Computed values

GaAlSb$_{2}$ (C2/m) was studied in SCAN (remark: doubtful: it includes the strain energy of another functional's geometry), where its ΔH$_{f}$ equals 0.05 eV per atom.
As measured, unstrained InSe (gamma (layered), R3m) has a highest zone-centre phonon of 227 cm⁻¹ (Raman). monoclinic InSe (+2.4% (001) biaxial strain) was studied in r2SCAN+rVV10 (remark: without LO-TO splitting), where its highest Γ-point phonon frequency equals 209 cm⁻¹.
Within DFT (PBEsol), CoIrTi$_{2}$CuAl$_{5}$ (Pm) is found to have a theoretical density of 6.548 g/cm3, an average nearest-neighbour interatomic distance of 2.539 Å, a length of lattice vector a of 6.669 Å, a unit-cell edge length b of 2.890 Å, a length of lattice vector c of 7.229 Å and a β (conventional cell) of 97.02 deg.
Ga$_{2}$AlP$_{3}$ (I$\bar{4}$m2) was studied in PET-MAD-S 1.6+D3(BJ) (machine-learned potential), where its Hill shear modulus equals 49.30 GPa, its Young's modulus (Voigt–Reuss–Hill average) equals 123.1 GPa, its elastic stiffness coefficient c$_{11}$ equals 157.4 GPa, its elastic stiffness coefficient c$_{12}$ equals 27.71 GPa, its elastic stiffness coefficient c$_{13}$ equals 59.90 GPa and its elastic stiffness coefficient c$_{33}$ equals 126.3 GPa.
Within PET-OMat-S (machine-learned potential), SnCSi$_{14}$ (P$\bar{4}$2m) (remark: without LO-TO splitting) is found to have a highest Γ-point phonon frequency of 610 cm⁻¹.
Within GFN1-xTB (tight binding), GeSi$_{3}$ (R3m) is found to have a volume of 22.5 Å³ per atom.
CoNiAl$_{2}$ (P4/mmm) (at 16 gigapascals) was studied in r2SCAN meta-GGA, where its volume equals 10.7 Å³ per atom.
Within GLLB-SC, Si$_{5}$Ge$_{3}$ (P$\bar{4}$3m) is found to have an average electron effective mass of 0.32 m0.
KTiSe$_{2}$ (R3m) (-4.5% (0001) biaxial strain) was studied in WC, where its total magnetic moment per atom equals 0.00 Bohr magnetons per atom.
Sn$_{2}$GeSi (R3m) (at 1 gigapascals) was studied in DFT (PBEsol), where its (V − V$_{0}$)/V$_{0}$ equals -1.668 %.
Ge$_{5}$SnN$_{8}$ (Pm) was studied in DFT (PBEsol), where its mean distance between the tin site and the 4 closest atoms equals 1.991 Å.
As measured, Li3N (P6/mmm) has a band gap of 2.2 eV (300 K). Within WC, Li3N (P6/mmm) is found to have a calculated bandgap energy of 1.07 eV.
Experiment gives LaIrSi3 (I4mm) a = 4.278, c = 9.831 Å (BaNiSn3-type tetragonal, 300 K, powder neutron diffraction). Within r2SCAN meta-GGA, LaIrSi$_{3}$ (I4mm) is found to have a length of lattice vector a of 4.287 Å, a length of lattice vector c of 9.872 Å, a theoretical density of 7.603 g/cm3, an average nearest-neighbour interatomic distance of 2.541 Å, a shortest bond length from Si to its first coordination sphere of 2.386 Å and a maximum distance from Si to its first-shell neighbors of 2.610 Å.
Within DFT (PBEsol), YZnGaO4 (R3m) (-0.8% biaxial strain in the (10-10) plane) is found to have an average electron effective mass of 0.35 m0.
CuAu-ordered InGaSb$_{2}$ (P$\bar{4}$m2) was studied in WC (remark: doubtful), where its elastic stiffness coefficient c$_{44}$ equals 28.77 GPa, its isotropic Poisson ratio (VRH) equals 0.311, its empirically predicted hardness H$_{V}$ equals 3.019 GPa, its v$_{L}$ (polycrystal) equals 3.629 km/s, its aggregate shear-wave velocity V$_{S}$ equals 1.901 km/s and its Debye temperature (elastic) equals 199.2 K.
Within DFT (PBEsol), YBiSbO4Br (I4/mmm) (+1.5% biaxial strain in the (001) plane) is found to have a minimum optical phonon frequency ω$_{min}$ at the Γ point (imaginary modes negative) of 59.17 cm⁻¹.